We ran SevenNet-l3i5+D3(BJ) (machine-learned potential) on monoclinic F3La2N3Y2 (#6) and found that its E_f is -2.6 eV/atom.
When TiTaSi4 (Amm2) is calculated with SevenNet-0 (machine-learned potential), the E_f is -0.5 eV/atom.
When cubic SiSn (#225) is calculated with r2SCAN, the E_f is 0.4 eV/atom.
When orthorhombic Al2O5Si (#63) is calculated with LDA (remark: doubtful: it includes the strain energy of another functional's geometry), the E_f is -3.2 eV/atom. As measured, Al2O5Si (sillimanite, Pnma) has a formation enthalpy of -2587.8 kJ/mol (298 K, adjusted within uncertainties for consistency among polymorphs, calorimetry and phase equilibria).
We ran rev-vdW-DF2 on rhombohedral AlAsGaSb (#160) and found that its E_f is -0.2 eV/atom.
When tetragonal BiHfKO6Sr (#131) is calculated with PBEsol, the E_f is -2.3 eV/atom.
We ran SCAN on hexagonal FePt (#187) (remark: doubtful: it includes the strain energy of another functional's geometry) and found that its E_f is -0.3 eV/atom. As measured, FePt (P4/mmm) has a formation enthalpy of -46 kJ/mol (high-temperature direct synthesis calorimetry).
When orthorhombic copper antimony ditelluride (#62) is calculated with r2SCAN (remark: doubtful: it includes the strain energy of another functional's geometry), the E_f is -0.1 eV/atom.